Calculated properties

Compound, Space group, System, measured, Theory, Remark, Result
Ta3Ti, Fm-3m, -, -, SevenNet-l3i5 (machine-learned potential), -, compression modulus 169 GPa
Ni4Pd3Fe, I4/mmm, -, -, DFT (LDA), -, density of states within about 0.2 eV of the Fermi energy 1.050 states/eV per atom; spin polarization near EF -56.41 %; maximum local spin moment 2.896 Bohr magnetons
Rh3RuZr2Hf2, P1, -, -, MACE-MPA-0 (machine-learned potential), -, formation energy -0.8 eV per atom
Al2Ir3Ta, P4/mmm, -, -, DFT (LDA), -, volume per atom 14 Å³ per atom
NiPt2Fe, P4/mmm, -0.75% isotropic strain within the (001) plane, -, DFT-r2SCAN, -, "density of states within about 0.2 eV of the Fermi energy 0.576 states/eV per atom; average electron speed at the Fermi level 4.464 10⁵ m/s; spin polarization near EF -52.61 %; maximum local spin moment 3.491 Bohr magnetons; strain energy 1.444 meV/atom; average in-plane normal stress (+ tensile, − compressive) -2.415 GPa"
TlCuTe2, I-42d, -, -, DFT-PBEsol, -, volume per atom 31 Å³ per atom
inverse Heusler CoFe2Ge, -, -, -, DFT (LDA), -, elastic modulus C12 224.2 GPa; elastic modulus C44 143.7 GPa; maximum local spin moment 2.488 Bohr magnetons; magneto-crystalline anisotropy energy per atom (positive values indicate an easy axis) 0.000 meV/atom; magneto-crystalline anisotropy energy (MAE) per volume (positive values favour an easy axis) 0.000 MJ/m³; orbital magnetic moment of the most magnetic element 0.047 Bohr magnetons
Ga2Ir2Mg, P4/mbm, under an applied pressure of 1.5 GPa, -, DFT-r2SCAN, -, change in cell volume -0.802 %
TaZrN2, Pmma, in the TaNbN2 lattice, -, DFT-r2SCAN, -, density of states within about 0.2 eV of the Fermi energy 0.335 states/eV per atom
MnP-type SnPd, -, -1.6% [010] uniaxial strain, unstrained SnPd (Pnma): volume = 18.74 Å³/atom (diffraction), DFT-r2SCAN, -, volume per atom 19 Å³ per atom
SnTiBa2O6, Pmm2, -, -, MACE-MPA-0+D3(BJ) (machine-learned potential), -, volume per atom 14 Å³ per atom
PbAu2Sb, P4/mmm, -, -, RPA@r2SCAN, -, formation energy 0.0 eV per atom
B20 chromium monogermanide, -, -1.5% [111] uniaxial strain, -, DFT-PBEsol, -, density of states within about 0.2 eV of the Fermi energy 0.979 states/eV per atom; spin polarization near EF 26.76 %; maximum local spin moment 0.729 Bohr magnetons; strain energy 2.395 meV/atom; uniaxial stress σ (positive in tension) -3.939 GPa
Li2SnF6 (lithium hexafluorostannate), P321, +2% isotropic strain within the (10-10) plane, -, DFT-PBEsol, -, "strain energy 1.796 meV/atom; average in-plane normal stress (+ tensile, − compressive) 1.159 GPa"
GaIn3AsSb3, R3m, -1.6% isotropic strain within the (10-10) plane, -, DFT-PBEsol, -, volume per atom 31 Å³ per atom
PbBeN2, I-42d, in the BeGeN2 lattice, -, MACE-MPA-0 (machine-learned potential), -, Voigt–Reuss–Hill shear modulus 64.49 GPa; Hill Young's modulus EH 182.4 GPa; elastic modulus C11 451.3 GPa; elastic modulus C12 338.1 GPa; elastic modulus C13 335.9 GPa; elastic modulus C33 343.1 GPa
ReMoTiSe6, Cm, -2.4% isotropic strain within the (010) plane, -, r2SCAN+rVV10, -, cell parameter a 15.77 Å; unit cell dimension b 3.369 Å; unit-cell edge length c 7.319 Å; mass per unit volume 7.397 g/cm³; average nearest-neighbour interatomic distance 2.509 Å; shortest Re–X distance (X in the first shell) 2.506 Å
Al8P4As3Sb, P3m1, -, -, DFT-PBEsol, -, volume per atom 22 Å³ per atom
PtWHf2, P4/mmm, -, -, PET-OMAD-S (machine-learned potential), -, formation energy -0.5 eV per atom
Sc4TeSe5, C2, -, -, PET-OMat-S (machine-learned potential), -, volume per atom 26 Å³ per atom
Cs2NaFeBr6, Fm-3m, -, -, vdW-DF2, not the ground state, maximum local spin moment 3.829 Bohr magnetons
CdAl2Co4Mn, Pmmm, in the MnCo4Al2In lattice, -, mBEEF, -, calculated VBM–CBM gap 0.0 eV
HgKRbSb, F-43m, -, -, DFT-HSE06, -, calculated VBM–CBM gap 0.0 eV
Ti3Ru2Ir, P4/mmm, -, -, DFT-r2SCAN, -, calculated VBM–CBM gap 0.0 eV